Calculated properties

A neutral Cd vacancy in CdZnTe2 (space group P3m1) (36-atom cell, from the pure elements) was studied in MACE-MPA-0 (machine-learned potential), where its energy of formation equals 1.7 eV.

The (010) face of Ga3PAs2 (space group Imm2) (12.0-Å-thick slab) was studied in r2SCAN, where its ionization potential (IP) equals 5.3 eV.

Within PBEsol+D3(BJ), ZnCd3Se4 (space group Cm) (remark: doubtful: it includes the strain energy of another functional's geometry) is found to have a formation enthalpy of -0.5 eV/atom.

Within SCAN, the (010) face of Al6P2As3Sb (space group Cm) (6.1-Å-thick slab) is found to have an electron affinity (EA) of 4.4 eV.

Within PBEsol, the (10-10) face of HfN (hafnium mononitride) (space group P63/mmc) (8.2-Å-thick slab) (remark: doubtful: it includes the strain energy of another functional's geometry) is found to have a surface energy of 2.4 J m-2.

The (11-20) face of AlGaO3 (space group R3c) (9.8-Å-thick slab) was studied in r2SCAN, where its ionization potential (IP) equals 7.4 eV.

Mo substituting for Ta (site 2 of 2) in Ta3NbC4 (space group Cmmm) (1 in 12) was studied in PET-OMAD-S (machine-learned potential), where its substitutional energy equals 1.6 eV.

Within MACE-MPA-0+D3(BJ) (machine-learned potential), the (11-20) surface of Al5P2As3 (space group R3m) (7.9 Å film) is found to have a surface energy of 0.9 J m-2.

The (11-20) surface of Al2NP (space group R3m) (5.2 Å film) was studied in PET-OMat-S (machine-learned potential), where its surface energy equals 0.8 J m-2.

A freestanding sheet of MoS2 (molybdenum disulphide) was studied in PBEsol, where its lattice constant a equals 3.141 angstrom, its average nearest-neighbour interatomic distance equals 2.391 angstrom, its thickness d from the bottommost to the topmost atom equals 3.117 angstrom and its average distance d_avg from Mo to the 6 nearest atoms equals 2.391 angstrom.

Within PBEsol+D3(BJ), the (11-20) face of wurtzite cadmium sulphide (4.1-Å-thick slab) is found to have a calculated E_gap of 2.6 eV. In experiments on bulk CdS (P63mc), the band gap is 2.42 eV.

2H-copper gallium oxide was studied in PBEsol+D3, where its calculated largest gap near EF equals 0.953 eV and its calculated electronic gap between occupied and empty levels equals 0.953 eV. In experiments on CuGaO2 (delafossite), the optical gap is 3.6 eV (direct absorption edge).

Within PET-MAD-S 1.6 (machine-learned potential), BiS2 (bismuth disulfide) (space group C2/m) is found to have a mean atomic volume of 25 Å3/atom.

The (11-20) surface of BiSb (space group R3m) (6.6 Å film) was studied in PBEsol, where its ionization potential (IP) equals 4.4 eV.

The (11-20) surface of GaVC2 (space group P63mc) (6.6 Å film) was studied in WC, where its calculated E_gap equals 0.5 eV.

The (100) face of MnP-type nickel germanide (13.5-Å-thick slab) was studied in PBE+rVV10L (remark: doubtful: it includes the strain energy of another functional's geometry), where its surface energy equals 2.0 J m-2.

ScTaO4 (scandium tantalate) (space group I-4m2) was studied in PBEsol, where its static εr equals 30.

Sc2YCs6As3Se3 (space group P-62m) was studied in PBE0, where its calculated E_gap equals 0.9 eV.

MoNbZr2C4 (space group C2/m) was studied in PBE, where its minimum interatomic distance equals 2.228 angstrom.

Within MACE-MPA-0 (machine-learned potential), NaK3Te2O6 (space group P-3) is found to have a single-crystal elastic constant C44 of 10.65 GPa, a highest Γ-point phonon frequency of the simulation cell of 717.1 cm-1, an energy relative to the composition-weighted average of K2TeO3 and Na2TeO3 in their P-3 forms of 9.491 meV atom⁻¹, a Poisson's ratio (Hill) of 0.274, a longitudinal sound velocity vl (polycrystalline) of 3.581 km s⁻¹ and a S-wave velocity of the polycrystalline material of 1.998 km s⁻¹.

Within r²SCAN+rVV10, a neutral Cd-on-Pb antisite defect in CdPbPF (space group P4/nmm) (calculated in a cell of 32 atoms) is found to have an average nearest-neighbor outward relaxation at the defect site of -0.100 angstrom and a maximum host-atom displacement Δr_max of 0.122 angstrom.

Within revPBE, a (110) film of MoNi (about 11 Å thick ({100} on the underlying cubic axes), with Pt for the outermost Ni) is found to have a density of states N(E) averaged over approximately EF ± 0.2 eV of 1.047 states/eV per atom.

Within LDA, the (11-20) face of InZr2C MAX phase (8.3-Å-thick slab) is found to have a work function Φ of 3.4 eV.

A Zn substitutional on Fe in FeLaSi (space group P4/nmm) (1 out of 8) was studied in PBEsol, where its substitutional energy equals 0.7 eV.

Within revTPSS, MoTiSi2 (space group Pmm2) is found to have a density of states N(E) averaged over approximately EF ± 0.4 eV of 0.444 states/eV per atom.

The (11-20) face of Cd3Se2Te (space group P3m1) (9.0-Å-thick slab) was studied in LDA (remark: doubtful: it includes the strain energy of another functional's geometry), where its surface energy equals 0.3 J m-2.

Within LDA, a neutral vacancy on the As sublattice in wurtzite aluminum arsenide (space group P63mc) (calculated in a cell of 36 atoms) (remark: doubtful) is found to have a total magnetic moment per cell of 0.244 μ_B and a maximum local spin moment of 0.012 μ_B.

Neutral interstitial H in Ni2GeSi (space group Pmm2) (calculated in a cell of 32 atoms) was studied in PBE, where its density of states N(E) averaged over approximately EF ± 0.4 eV equals 0.448 states/eV per atom.

Within PBE, the (11-20) face of PdCo (space group P-6m2) (7.9-Å-thick slab) (remark: doubtful: it includes the strain energy of another functional's geometry) is found to have a surface energy of 1.9 J m-2.

A Nb substitutional on Ta in perovskite KTO (1 out of 8) was studied in PBE (remark: doubtful: it includes the strain energy of another functional's geometry), where its substitutional energy equals 0.6 eV.

NiPdCoMn (space group Pmm2) was studied in PBEsol, where its mean atomic volume equals 12 Å3/atom.

C (carbon) (space group Fd-3m) was studied in PBE0@PBE, where its calculated E_gap equals 5.9 eV. Measurements on it find a band gap of 5.4 eV (diamond, 298 K).